Calculated properties

Formula, Space group, Case, Theory, Remark, Result, expt.
tetragonal Ge2Pb3ZnO6, P4mm, -, RS-DDH, -, computed band gap 2.1 eV, -
tetragonal Co8Fe2WNb, P-4m2, "(100)-plane biaxial strain: +2.25%, cell clamped out of plane", PBEsol, doubtful, energy relative to the unstrained cell 18.70 meV/atom, -
BaSrCa2Se8, P422, -, M08-SO, -, computed smallest direct gap 3.833 eV, -
NaPbTiBiO6, F-43m, -, HSE06, -, density 7.551 g/cm³; mean distance to the nearest neighbour 2.132 Å; lattice constant a 8.004 Å; mean distance from the Pb site to its 12 nearest neighbours 2.831 Å, -
tetragonal Al2GeSe, I-42d, 4 GPa, SCAN0, -, computed smallest direct gap 2.729 eV, -
orthorhombic ordered Mg0.5Cd0.5Se, Amm2, -0.5% biaxial strain parallel to (100), SCAN, -, computed smallest direct gap 1.819 eV, -
monoclinic BeCdMg3SeTe4, Cm, -, MACE-MPA-0 (machine-learned potential), -, volume 31 Å³/atom, -
cubic Ru2TaMg, Fm-3m, -, HSE06, -, energy of formation -0.5 eV/atom, -
hexagonal SrP, P63/mmc, initialized in the wurtzite phase, r²SCAN, -, density 2.673 g/cm³; mean distance to the nearest neighbour 3.039 Å; lattice constant a 5.291 Å; lattice constant c 6.078 Å; shortest distance from Sr to another atom 3.039 Å, -
tetragonal SnNiCu2, P4/mmm, uniaxial [110] strain of -1.5%, r²SCAN, -, mean transverse strain 0.481 %, -
monoclinic C2H8N2, P21/c, 1 GPa, HSE06+D3, -, lattice constant a 4.883 Å; lattice constant b 4.968 Å; lattice constant c 6.938 Å; density 1.262 g/cm³; mean distance to the nearest neighbour 1.055 Å; shortest distance from C to its first shell of neighbours 1.093 Å, "C2H8N2 (P21/c): a = 5.065, b = 7.181, c = 5.508 Å (224 K, X-ray diffraction, on the paper's own axes)"
tetragonal GaLuH4F2, I4/mmm, -, B3PW91, -, computed smallest direct gap 4.877 eV, -
tetragonal GaNi3, I4/mmm, uniaxial [110] strain of -1.5%, HISS, -, volume 11 Å³/atom, -
tetragonal In2Zr5Ge, I4/mmm, -, r²SCAN, -, density 7.446 g/cm³; mean distance to the nearest neighbour 3.055 Å; lattice constant a 4.375 Å; lattice constant c 17.68 Å; mean distance from the Ge site to its 12 nearest neighbours 3.059 Å, -
In3GaNAs3, R3m, -, PBEsol, -, energy of formation 0.1 eV/atom, -
orthorhombic AlYSc2N4, Cmm2, -, PBEsol, doubtful: it relaxed to a cell whose proportions differ from the given one's by over 8%, hole mass (harmonic mean over directions) 0.505 m_e; energy relative to the P4mm order -30.68 meV/atom, -
tetragonal Y2O2Te, I4/mmm, +1% biaxial strain parallel to (110), DD-PBE0, -, computed band gap 1.8 eV, -
trigonal C6H16ClN, P31c, 1.5 GPa, r2SCAN+D3(BJ), -, lattice constant a 7.942 Å; lattice constant c 6.689 Å; density 1.251 g/cm³; mean distance to the nearest neighbour 1.123 Å; shortest distance from Cl to its first shell of neighbours 1.976 Å; longest distance from Cl to its first shell of neighbours 1.976 Å, "C6H16ClN (P31c) at ambient pressure: a = 8.254, c = 6.996 Å (120 K, diffraction)"
trigonal Sn6Cu4AuCo, P-3m1, 5 GPa, TM, -, density of states within about 0.4 eV of the Fermi level 0.403 states/eV per atom, -
orthorhombic In2C3P6, Cmmm, -, SevenNet-0 (machine-learned potential), doubtful: it relaxed to a cell whose proportions differ from the given one's by over 8%; without LO-TO splitting, top optical phonon 1353 cm-1, -
orthorhombic Hg6S5Se, C222, -, PET-OMat-S (machine-learned potential), without LO-TO splitting, top optical phonon 250 cm-1, -
C8H8Br4, P21/c, at 1 GPa, r2SCAN+D3(BJ), -, hole mass (harmonic mean over directions) 1.369 m_e, -
orthorhombic Au3Pd3Mn2, Pmmm, -, HISS, -, computed band gap 0.0 eV, -
rhombohedral Hg3BeS2Se2, R3m, -, PET-OMAD-S (machine-learned potential), -, volume 24 Å³/atom, -